First-principles data

When KLuO₂ [R3̄m] is calculated with MACE-MPA-0 (machine-learned potential), the volume is 15.6 Å³/atom. We ran rVV10 on alpha-ZrNCl [Pmmn] and found that its volume is 19.9 Å³/atom. As measured, ZrNCl (R-3m) has a volume of 17.29 Å³/atom (diffraction). We ran DFT-r2SCAN on Nb₂V₃Tl [Amm2] and found that its volume is 16.5 Å³/atom. We ran PET-OMat-S (machine-learned potential) on Ta₃Cr [Fm3̄m] and found that its volume is 16.6 Å³/atom. We ran BEEF-vdW on In2TiZnN [P4/mmm] and found that its volume is 19.5 Å³/atom. We ran DFT-PBEsol on Hf₃Zr₃C₂P₂ [Cm] and found that its volume is 15.9 Å³/atom. We ran DFT-r2SCAN on Y₂HfP₃ [I4/mmm] and found that its volume is 20.9 Å³/atom. When SrMgZnCuSi2 [C2/m] is calculated with DFT-HSE06, the volume is 19.3 Å³/atom. When RbSnTe2S [P-1] is calculated with DFT-PBEsol, the volume is 34.7 Å³/atom. When Cu2InAlTe4 [I-42m] is calculated with PET-OMat-S (machine-learned potential), the volume is 29.5 Å³/atom. We ran DFT-PBEsol on HfIrGe [P6₃mc] and found that its volume is 16.8 Å³/atom. When RbLiPdF₆ [P312] is calculated with DFT-PBEsol, the volume is 16.3 Å³/atom.